First-principles data

Q: What does PBEsol give for W2IrPt in Pmmm, #47 (remark: without LO-TO splitting)?
A: The highest phonon wavenumber at q = 0 (without LO–TO splitting) is 202 cm-1.

Task: estimate the PBEsol result for RuIrNi4Si6 in Pmm2, #25 (remark: without LO-TO splitting).
Answer: highest phonon wavenumber at q = 0 (without LO–TO splitting) 428 cm-1

Q: What does HSE06 give for RbKCdTe in F-43m, #216 (remark: without LO-TO splitting)?
A: The highest phonon wavenumber at q = 0 (without LO–TO splitting) is 95 cm-1.

Q: What does PET-OMat-S (machine-learned potential) give for Al5PtNi2 in I4/mmm, #139 (remark: without LO-TO splitting)?
A: The highest phonon wavenumber at q = 0 (without LO–TO splitting) is 369 cm-1.

Task: estimate the MACE-MPA-0 (machine-learned potential) result for Sc2Rh4Au2B in I4/mmm, #139 (remark: without LO-TO splitting).
Answer: highest phonon wavenumber at q = 0 (without LO–TO splitting) 502 cm-1

Q: What does PBEsol give for Sb2Te2Se in Immm (remark: without LO-TO splitting)?
A: The highest phonon wavenumber at q = 0 (without LO–TO splitting) is 153 cm-1.
In experiments on Sb2Te2Se (rhombohedral tetradymite-type, R-3m), the highest zone-centre phonon is 168 cm⁻¹ (300 K, polarised micro-Raman).

Task: estimate the MACE-MPA-0 (machine-learned potential) result for In2Ga3P4As in Cm (remark: without LO-TO splitting).
Answer: highest phonon wavenumber at q = 0 (without LO–TO splitting) 344 cm-1

Task: estimate the PET-OMAD-S (machine-learned potential) result for Ca3Au2AgAl3 in P-62m, #189 (remark: without LO-TO splitting).
Answer: highest phonon wavenumber at q = 0 (without LO–TO splitting) 255 cm-1

Task: estimate the optB88-vdW result for Sr4CuAuSb2 in P4/mmm, #123 (remark: without LO-TO splitting).
Answer: highest phonon wavenumber at q = 0 (without LO–TO splitting) 149 cm-1

Q: What does PBEsol give for Pb2CdS2Se in Imm2, #44 (remark: without LO-TO splitting)?
A: The highest phonon wavenumber at q = 0 (without LO–TO splitting) is 228 cm-1.

Task: estimate the EAM (force field) result for Pd2PtNi9 in P4/mmm, #123 (remark: without LO-TO splitting).
Answer: highest phonon wavenumber at q = 0 (without LO–TO splitting) 284 cm-1

Q: What does SevenNet-0 (machine-learned potential) give for Pd4MnNi4 in I4/mmm (remark: without LO-TO splitting)?
A: The highest phonon wavenumber at q = 0 (without LO–TO splitting) is 210 cm-1.

Task: estimate the PET-OMAD-S (machine-learned potential) result for ZrPdGe in P6_3mc, #186 (remark: without LO-TO splitting).
Answer: highest phonon wavenumber at q = 0 (without LO–TO splitting) 235 cm-1

Task: estimate the rVV10 result for NbSnS2Se2 in P-3m1, #164 (remark: without LO-TO splitting).
Answer: highest phonon wavenumber at q = 0 (without LO–TO splitting) 336 cm-1

Task: estimate the PBEsol result for V2CS in P6_3/mmc, #194 (remark: without LO-TO splitting).
Answer: highest phonon wavenumber at q = 0 (without LO–TO splitting) 687 cm-1

Q: What does PBEsol give for LuPo (lutetium polonide) in P6_3/mmc, #194 (remark: without LO-TO splitting)?
A: The highest phonon wavenumber at q = 0 (without LO–TO splitting) is 129 cm-1.

Q: What does PET-MAD-S 1.6 (machine-learned potential) give for MgTcF6 in R-3 (remark: without LO-TO splitting)?
A: The highest phonon wavenumber at q = 0 (without LO–TO splitting) is 632 cm-1.

Task: estimate the PET-OMat-S (machine-learned potential) result for ZrTa3Si3Ge in Pm, #6 (remark: without LO-TO splitting).
Answer: highest phonon wavenumber at q = 0 (without LO–TO splitting) 431 cm-1

Task: estimate the PET-OMAD-S (machine-learned potential) result for Ti4W5 in P-3m1, #164 (remark: without LO-TO splitting).
Answer: highest phonon wavenumber at q = 0 (without LO–TO splitting) 255 cm-1

Task: estimate the PET-OMAD-S (machine-learned potential) result for BaRu2BiP in I4mm, #107 (remark: without LO-TO splitting).
Answer: highest phonon wavenumber at q = 0 (without LO–TO splitting) 373 cm-1

Q: What does PET-OMat-S (machine-learned potential) give for SnGe14Si in P3m1, #156 (remark: without LO-TO splitting)?
A: The highest phonon wavenumber at q = 0 (without LO–TO splitting) is 366 cm-1.

Task: estimate the PBEsol result for IrIn2 in Fm-3m, #225 (remark: without LO-TO splitting).
Answer: highest phonon wavenumber at q = 0 (without LO–TO splitting) 151 cm-1

Q: What does PET-OMAD-S (machine-learned potential) give for CdMg4S2Se3 in Imm2, #44 (remark: without LO-TO splitting)?
A: The highest phonon wavenumber at q = 0 (without LO–TO splitting) is 354 cm-1.

Task: estimate the r2SCAN result for Hg5ZnS4Te2 in P3m1, #156 (remark: without LO-TO splitting).
Answer: highest phonon wavenumber at q = 0 (without LO–TO splitting) 308 cm-1